Task: estimate the DFT-PBE result for AsB$_{2}$N in P$\bar{4}$m2 ([110] axis strained uniaxially by +3%).
Answer: mean atomic volume 9.9 Å³/atom

Task: estimate the DFT-r2SCAN result for Ti3Sb in P63/mmc.
Answer: mean atomic volume 17.6 Å³/atom
As measured, Ti3Sb (Pm-3n) has a volume of 17.76 Å³/atom (diffraction).

Q: What does DFT-PBE give for hexagonal PtSn?
A: The mean atomic volume is 21.2 Å³/atom.
In experiments on it, the volume is 19.78 Å³/atom (diffraction).

Q: What does DFT-PBEsol give for B19 IrW?
A: The mean atomic volume is 14.7 Å³/atom.
As measured, it has a volume of 14.78 Å³/atom (diffraction).

Task: estimate the DFT-PBEsol result for CaCd3O4 in Pm-3m.
Answer: mean atomic volume 13.1 Å³/atom

Q: What does DFT (LDA) give for TiHfC2 in P4/mmm?
A: The mean atomic volume is 10.9 Å³/atom.

Task: estimate the MEAM (force field) result for wurtzite AlN in P6$_{3}$mc ([11$\bar{2}$0] axis strained uniaxially by +1.5%).
Answer: mean atomic volume 10.5 Å³/atom
In the lab, unstrained AlN (P63mc) shows a volume of 10.43 Å³/atom (diffraction).

Q: What does DFT (LDA) give for antifluorite Na$_{2}$Se (-2% (110) biaxial strain)?
A: The mean atomic volume is 24.1 Å³/atom.
As measured, unstrained Na2Se (Fm-3m) has a volume of 26.31 Å³/atom (diffraction).

Q: What does PET-OMat-S (machine-learned potential) give for LaCu2 in P6/mmm?
A: The mean atomic volume is 20.7 Å³/atom.
Experiment gives LaCu2 (P6/mmm) a volume of 20.76 Å³/atom (diffraction).

Task: estimate the DFT-PBE result for titanium ruthenium germanide (TiRuGe) in P4/nmm.
Answer: mean atomic volume 16.3 Å³/atom

Q: What does DFT-PBE give for D022 Al$_{3}$Ta?
A: The mean atomic volume is 16.0 Å³/atom.
Measurements on Al3Ta (I4/mmm) find a volume of 15.75 Å³/atom (293 K, diffraction).

Q: What does TPSS give for sphalerite-type CdSe?
A: The mean atomic volume is 29.7 Å³/atom.
Experimentally, CdSe (P63mc) has a volume of 28.05 Å³/atom (diffraction).

Q: What does PET-OMAD-S (machine-learned potential) give for AlB2-type B$_{2}$V (under 15 GPa)?
A: The mean atomic volume is 7.3 Å³/atom.
In experiments on B2V (P6/mmm) at ambient pressure, the volume is 7.82 Å³/atom (diffraction).

Task: estimate the DFT-PBEsol result for MgAl2O4 spinel in Fd-3m (at 3 GPa).
Answer: mean atomic volume 9.4 Å³/atom
Experiment gives MgAl2O4 (Fd-3m) at ambient pressure a volume of 9.45 Å³/atom (diffraction).

Q: What does PET-MAD-S 1.6 (machine-learned potential) give for indium yttrium aluminum nitride (InYAl$_{2}$N$_{4}$) in I$\bar{4}$?
A: The mean atomic volume is 13.3 Å³/atom.

Q: What does PET-OMAD-S+D3(BJ) (machine-learned potential) give for B3 OZn (+2% (001) biaxial strain)?
A: The mean atomic volume is 11.7 Å³/atom.
Experimentally, unstrained OZn (P63mc) has a volume of 11.80 Å³/atom (diffraction).